Computed values

Al₄PAsSb₂ in Cm by PBEsol -> density 3.766 g/cm³, mean distance to the nearest neighbour 2.477 Å, lattice constant a 13.73 Å, lattice constant b 4.151 Å, lattice constant c 7.191 Å, β of the conventional cell 100.1 °
AsGa3N4 in P3m1, on the lattice of InGa3N4 by PBEsol -> mean distance to the nearest neighbour 1.968 Å, mean distance from the As site to its 4 nearest neighbours 2.157 Å
Zn2SeTe in P3m1 by PBEsol0 -> theoretical band gap 1.60 eV; vs measured: ZnSe0.5Te0.5 (alloy, F-43m): band gap 2.3 eV
Sr₂HfSnO₆ in I4/m by PBEsol -> static permittivity 23.8
Ba₂ZrNbO₆ in Fm3̄m by SCAN -> energy of formation -3.37 eV/atom
TaMn2 in P63/mmc, -0.8% biaxial strain in the (0001) plane by PBEsol -> volume 12.6 Å³/atom; vs measured: unstrained TaMn2 (P63/mmc): volume 13.26 Å³/atom (diffraction)
yttrium orthoaluminate in R3̄c, initial space group R3c by HSE03 -> theoretical band gap 6.59 eV
K2Mn2O3 in P21/c by r²SCAN -> net moment 0.00 μB/atom
MoRu9 in P-6m2, -1% biaxial strain in the (0001) plane by PBEsol -> volume 13.3 Å³/atom
CdMnTi₂O₆ in R3̄, R3̄ chemical order, 100% hetero-pairs by SevenNet-l3i5 (machine-learned potential) -> transverse speed of sound in a polycrystal 3.090 km/s, elastic Debye temperature 455.3 K
YAgOS in I4̄m2, external pressure of 6 GPa by PET-MAD-S 1.6 (machine-learned potential) (remark: without LO-TO splitting) -> top optical phonon 435 cm-1
α-GeSe in Pnma by GW (G0W0 from PBE) -> theoretical smallest direct gap 1.125 eV; vs measured: smallest direct gap 1.15 eV (single crystal, room-temperature absorption)
GaAl2P3 in P3m1 by PBE -> theoretical smallest direct gap 1.990 eV
ordered Zr₀.₅Ti₀.₅Si in P2₁/m, +1% (010) biaxial strain by PBEsol -> density of states within about 0.2 eV of the Fermi level 0.333 states/eV per atom
In3AuSn in Cm, +1.2% biaxial strain in the (001) plane by PBEsol -> longest distance from Sn to its first shell of neighbours 3.539 Å, strain normal to the (001) plane -1.002 %
4H-silicon carbide in P6₃mc, -2.4% (0001) biaxial strain by PBE -> theoretical smallest direct gap 3.236 eV; vs measured: unstrained SiC (cubic, F-43m): smallest direct gap 6.0 eV (300 K)
Y₃Fe₈Ga₃Sn in P6₃mc by PBE -> net moment 0.87 μB/atom
high tridymite (silica), -3% (112̄0) biaxial strain by LAK (remark: doubtful) -> hole mass (harmonic mean over directions) 1.520 m_e
rhombohedral BTO, -1.6% (0001) biaxial strain by optB86b-vdW+U (remark: doubtful) -> theoretical band gap 2.19 eV; vs measured: unstrained BaTiO3 (perovskite, P4mm): band gap 3.3 eV (approximate)
Ca₂PH in P3m1 by rSCAN (remark: doubtful) -> hole mass (harmonic mean over directions) 1.677 m_e
SnSeTe in P6̄m2 by PBE+D3(BJ) -> energy of formation -0.10 eV/atom
FeTaSe₄ in P6̄m2, ferromagnetic by r²SCAN+rVV10 (remark: doubtful) -> volume 20.8 Å³/atom
LiGa₂ in P6/mmm by SevenNet-0 (machine-learned potential) -> lowest optical phonon at the zone centre (negative if imaginary) 68.55 cm⁻¹
CeCrAsS in P4/nmm by PBE -> net moment 0.00 μB/atom
Sc₂TiBiO₆ in R3, +1.6% (112̄0) biaxial strain by MACE-MPA-0 (machine-learned potential) -> volume 12.9 Å³/atom
ordered W₀.₅Mo₀.₅N in Pmm2, ε_[010] = +1.5%, uniaxial by r²SCAN -> density of states within about 0.2 eV of the Fermi level 0.504 states/eV per atom, mean Fermi velocity 5.501 10⁵ m/s, energy relative to the unstrained cell 4.311 meV/atom, uniaxial stress, positive in tension 8.902 GPa
LaLuAl₂O₆ in P3̄m1, external pressure of 9 GPa by rev-vdW-DF2 -> theoretical smallest direct gap 3.986 eV
Cd₂HgTe₃ in C222₁ by r²SCAN+rVV10 (remark: doubtful: it includes the strain energy of another functional's geometry) -> energy of formation -0.38 eV/atom
In₂AlAs₂Sb in Imm2 by PET-OMAD-S (machine-learned potential) -> shear modulus (Hill average) 25.69 GPa, Young's modulus (Hill average) 66.26 GPa, Poisson's ratio (Hill average) 0.290, Vickers hardness (empirical estimate) 3.879 GPa, longitudinal speed of sound in a polycrystal 4.105 km/s, transverse speed of sound in a polycrystal 2.234 km/s
La₂ScAlO₆ in I4/m by PBEsol -> lowest optical phonon at the zone centre (negative if imaginary) -100.5 cm⁻¹, mean electronic relative permittivity 5.042, long-wavelength refractive index (mean over directions) 2.245, birefringence (extraordinary less ordinary index) 0.098
Al2NP in R3m by LDA -> energy of formation -0.79 eV/atom
Ba2OS in R-3m, +2% biaxial strain in the (0001) plane, other dimensions held by HSE06@PBE -> theoretical smallest direct gap 3.300 eV